Computed values

formula & space group & case & experiment & theory & remark & result \\
\hline
Zr2TiSiO8 & Cmmm & -3% uniaxial strain along [100] & - & rigid-ion Morse (force field) & - & E$_{strain}$ 10.08 meV/atom; uniaxial normal stress (compression negative) -9.892 GPa \\
ordered Ga$_{0.75}$Al$_{0.25}$P$_{0.5}$As$_{0.5}$ & Pm & (001) in-plane biaxial strain of +1.6%, no out-of-plane cell relaxation & - & DFT-PBE & - & average nearest-neighbor distance 2.426 angstrom; shortest P–X distance (X in the first shell) 2.397 angstrom; maximum first-shell P–neighbour separation r$_{max}$ 2.443 angstrom \\
molybdenum & Im$\bar{3}$m & - & shear modulus 122 GPa (bcc), Young's modulus 324 GPa (bcc, 298 K), C11 463.7 GPa (bcc, 298 K), C12 172.4 GPa (bcc, single crystal, 298 K), C44 109 GPa (single crystal, 293 K) & DFT (LDA) & doubtful & Voigt–Reuss–Hill shear modulus 125.3 GPa; E$_{VRH}$ 328.8 GPa; single-crystal elastic constant C11 508.8 GPa; single-crystal elastic constant C12 184.2 GPa; single-crystal elastic constant C44 105.2 GPa \\
anatase titanium dioxide & I4$_{1}$/amd & - & volume 11.35 Å³/atom (298 K, diffraction) & SevenNet-0 (machine-learned potential) & - & cell volume per atom 12 A^3/atom \\
Ba2HfTiO6 & Pmm2 & at 3 GPa & - & DFT (LDA) & - & calculated E$_{g}$^dir 2.706 eV \\
dhcp cobalt & P6$_{3}$/mmc & - & Co (phase not stated): ordered moment 1.71 μB (for Co, spin moment, 3d plus 4s, neutron diffraction) & DFT-PBEsol & - & density of states within about 0.2 eV of the Fermi energy 0.910 states/eV per atom; average v$_{F}$ 3.275 10⁵ m/s; degree of spin polarisation around E$_{F}$ -64.82 %; largest local magnetic moment (spin contribution) 1.594 Bohr magnetons \\
zinc oxide & P4/nmm & - & ZnO (P63mc): volume 11.80 Å³/atom (diffraction) & PBEsol+D3(BJ) & - & cell volume per atom 12 A^3/atom \\
ZnSnO$_{2}$ & P4/nmm & - & - & PBE+D3(BJ) & - & heat of formation -1.2 eV per atom \\
ordered Ta$_{0.5}$Nb$_{0.5}$N & P$\bar{6}$m2 & cell parameters taken from TaVN$_{2}$ & - & DFT-PBE & - & average nearest-neighbor distance 2.159 angstrom; average nearest-neighbor distance at the 6-coordinate Nb site 2.161 angstrom \\
Ga$_{3}$SbAs$_{2}$ & P3m1 & - & - & B3PW91 & doubtful: the run may have ended in a false, metastable or unconverged electronic or spin state & calculated electronic band gap 0.0 eV \\
Li2NbBiO6 & R3 & -0.5% biaxial strain in the (0001) plane & - & PET-MAD-S 1.6+D3(BJ) (machine-learned potential) & - & cell volume per atom 11 A^3/atom \\
Zr$_{2}$ScC$_{3}$ & I4/mmm & (110)-plane biaxial strain: +1.5% & - & DFT (LDA) & - & perpendicular strain ε$_{⊥}$ along the (110) normal -0.661 % \\
CuAu-ordered GaAlN2 & P-4m2 & -1% biaxial strain in the (001) plane & - & SCAN & - & cell volume per atom 11 A^3/atom \\
ordered Zr$_{0.5}$Ti$_{0.5}$PtSi$_{2}$ & Pm & (010)-plane biaxial strain: -0.75% & - & DFT-PBE & - & density of states within about 0.2 eV of the Fermi energy 0.361 states/eV per atom; E$_{strain}$ 1.184 meV/atom; mean in-plane stress (negative in compression) -1.472 GPa \\
dimanganese phosphide & P$\bar{6}$2m & - & - & DFT-PBEsol & - & net spin moment 1.1 μB per atom \\
Sb & Pm-3m & at 2 GPa & Sb (Pm-3m) at ambient pressure: volume 31.55 Å³/atom (diffraction) & PET-OMat-S (machine-learned potential) & - & cell volume per atom 29 A^3/atom \\
lithium hexafluoroarsenate & R$\bar{3}$ & under +3.38% shear between [11$\bar{2}$0] and [1$\bar{1}$00] & - & DFT-PBEsol & - & ε$_{s}$ 6 \\
MnHfSi & Cmcm & - & - & MACE-MPA-0 (machine-learned potential) & - & Debye temperature from elastic constants 401.5 K \\
In$_{2}$SrBaO$_{5}$ & Cc & +1.5% strain along the [100] axis, no transverse cell relaxation & - & SevenNet-0 (machine-learned potential) & - & E$_{strain}$ 1.570 meV/atom; uniaxial normal stress (compression negative) 1.952 GPa \\
Co2OTe & P3m1 & - & - & DFT-PBEsol & - & heat of formation -0.3 eV per atom \\
rock-salt aluminum arsenide & Fm$\bar{3}$m & - & AlAs (F-43m): volume 22.67 Å³/atom (diffraction) & DFT-PBEsol & - & cell volume per atom 18 A^3/atom \\
Cu$_{4}$AgRh & R$\bar{3}$m & - & - & DFT-PBEsol & - & cell volume per atom 15 A^3/atom \\
Pb$_{7}$S$_{4}$Se$_{3}$ & R$\bar{3}$m & ordered R$\bar{3}$m structure with 14% unlike-atom pairs & - & PET-OMat-S (machine-learned potential) & - & E$_{rel}$ (reference: R$\bar{3}$m ordering, 29% unlike pairs) -0.408 meV/atom \\
ordered In$_{0.5}$Ga$_{0.5}$S & - & nanosheet, uniaxial ΔL/L$_{0}$ = -1.5% along the in-plane direction orthogonal to a shortest lattice vector & - & DFT-PBE & doubtful & E$_{vac}$ − E$_{CBM}$ 4.0 eV \\